* Ag6MgF12 [#148]: r2SCAN+rVV10 density 5.69 g/cm³, energy above competing phases 32 meV/atom, cohesive energy 3.32 eV/atom, states at Fermi level 0.35 per eV per atom
* Y5Pt2 [C2/c], (111) surface: DFT-r2SCAN surface energy 1.12 J/m2
* sulvanite-type Cu3TaS4 [P-43m]: an optimally tuned hybrid with spin-orbit coupling theoretical band gap 3.23 eV [experiment: band gap = 2.83 eV (powder, optical spectroscopy)]
* cubic SrTiO3, (110) surface: r2SCAN+rVV10 ionization potential 6.38 eV [experiment: SrTiO3 (cubic perovskite, Pm-3m): ionisation energy = 7.5 eV ((001) face, photoelectron spectroscopy)]
* MnFe2Ga3 [Cmmm], (131) surface: DFT-r2SCAN (remark: on (131), C next to Fe, O to Ga and Mn) energy of CO2's fragments side by side in r2SCAN -0.66 eV
* Ba16Hf15SiO48 [#225], no spin: DFT-HSE06 formation energy -3.40 eV/atom
* Sb4SiSe4 [#164]: r2SCAN+rVV10 shear modulus 22 GPa, Young's modulus 54 GPa
* wolframite-type MgWO4 [P2/c]: DFT-r2SCAN formation energy -2.67 eV/atom [experiment: formation enthalpy = -1535 kJ/mol (monoclinic, 298 K)]
* AsTe [#225], (100) surface: r2SCAN+rVV10 work function 4.42 eV
* Hf3Ta2Ge3 [#193]: DFT-PBEsol bulk modulus 164 GPa
* W2Al [#164], (10-11) surface: DFT-r2SCAN work function 3.82 eV
* Ba3Er2O5Br2 [#139]: DFT-r2SCAN formation energy -3.27 eV/atom
* AgCd2AlTe4 [#82], elements: metals: r2SCAN+rVV10 energy of the cheapest swap of two unlike atoms 0.16 eV
* A15 Mo3Sn: DFT-PBEsol density 10.41 g/cm³, energy above competing phases 33 meV/atom, states at Fermi level 0.57 per eV per atom
* Sn5SbTe4 [#139]: r2SCAN+rVV10 elongation of the equilibrium shape 1, flatness of the equilibrium shape 1.13, share of the equilibrium shape on its main form of face 26 %, mean surface energy of the equilibrium shape 0.385 J/m², formation energy of a 5 nm particle -0.118 eV per atom, sphericity of the equilibrium shape 0.93
* Sc3ReO [#63]: DFT-r2SCAN (remark: the magnetic order is undecided) largest atomic moment 0.04 μB, magnetisation 0.03 T, size of the spin polarisation at Fermi level 24 %
* YRhIn5 [P4/mmm], (112) surface: RPBE (remark: on (112), next to In and Y) barrier to splitting adsorbed O2 in RPBE 0.01 eV, energy of O2's fragments side by side in RPBE -5.84 eV
* NaTlO2 [R-3m]: DFT-r2SCAN holes' distance to the next band at their edge 0.00 eV
* CaZnIn [#62]: r2SCAN+rVV10 magnetic moment 0.00 μB/atom
* Ta5NbC6 [#12]: DFT-PBEsol magnetic moment 0.00 μB/atom
* orthorhombic Gd2TiO5, (110) surface: DFT-r2SCAN surface energy 1.01 J/m2
* β-Li3PO4 [#31], (010) surface: DFT-r2SCAN semilocal electron affinity -0.28 eV, semilocal ionisation energy 6.53 eV
* Sc3In2Ga [#123]: DFT-r2SCAN formation energy -0.58 eV/atom
* Mg7Au2In [#139], (100) surface: DFT-r2SCAN work function 3.88 eV
* BaY6Si3B6O24F2 [P3m1]: DFT-HSE06 formation energy -3.25 eV/atom
* Rh3InSnSe2 [R-3m]: DFT-r2SCAN formation energy -0.52 eV/atom
* La3PbO [#221], (221) surface: r2SCAN+rVV10 surface energy 1.09 J/m2
* CaAlO(BO3) [#37], neutral Ca vacancy, Ca-rich: DFT-r2SCAN formation energy 11.35 eV
* La2CdO2Se2 [#137]: r2SCAN+rVV10 magnetic moment 0.00 μB/atom
* LiInTeSe [I212121]: r2SCAN+rVV10 volume 29.1 Å³/atom
* Y4BeS2 [#63]: DFT-r2SCAN shear modulus 42 GPa, Young's modulus 105 GPa
* Er3Zn7Ga4 [C2/m], (010) surface: DFT-r2SCAN surface energy 1.32 J/m2